With r²SCAN+D4, we obtain for rhombohedral BSiPN<sub>4</sub> in No. 146 (+4.5% biaxial strain in the (10-10) plane, other dimensions held) (remark: without LO-TO splitting) a highest Γ-point phonon frequency of 1212 cm-1.

With r²SCAN+D3(BJ), we obtain for monoclinic ZrTa<sub>3</sub>Si<sub>3</sub>GeTe<sub>4</sub> in No. 8 a D(E) averaged from about 0.4 eV below to about 0.4 eV above E<sub>F</sub> of 0.361 states/eV per atom, a largest normal-mode wavenumber at the simulation cell's Brillouin-zone center of 409.6 cm-1 and a mixing energy relative to ZrTa<sub>3</sub>Si<sub>4</sub>Te<sub>4</sub> and ZrTa<sub>3</sub>Ge<sub>4</sub>Te<sub>4</sub> in the I4mm structure of 1.874 meV per atom.

Calculations on trigonal AlBPSb in No. 156 with SevenNet-l3i5 (machine-learned potential) yield a ΔE<sub>f</sub> of -0.1 eV atom⁻¹.

Calculations on AlPS4 in I-4 with rev-vdW-DF2 yield a mean atomic volume of 22 A^3/atom. Experimentally, AlPS4 (P222) has a volume of 23.99 Å³/atom (diffraction).

Calculations on monoclinic BiS<sub>2</sub> in No. 15 with SCAN0 yield a calculated bandgap energy of 1.8 eV. As measured, BiS2 (C2/m) has an optical gap of 1.1 eV (at an unstated temperature, by UV-Vis-NIR spectroscopy).

Calculations on tetragonal PbMgSSe in No. 115 with GW (G₀W₀@r²SCAN) yield a calculated direct band gap of 1.785 eV.

With DFT-r2SCAN, we obtain for YScC in P2/m (+2.4% uniaxial strain along [010]) a mean atomic volume of 21 A^3/atom.

With DFT-PBEsol, we obtain for IrSbTe in Pca21 (remark: doubtful) an ε(0) of 27.